Benchmark for C5H9N3 (P212121)

Volume: calculated: r2SCAN+rVV10 7.95 Å³/atom | lab: 8.46 Å³/atom (120 K, diffraction)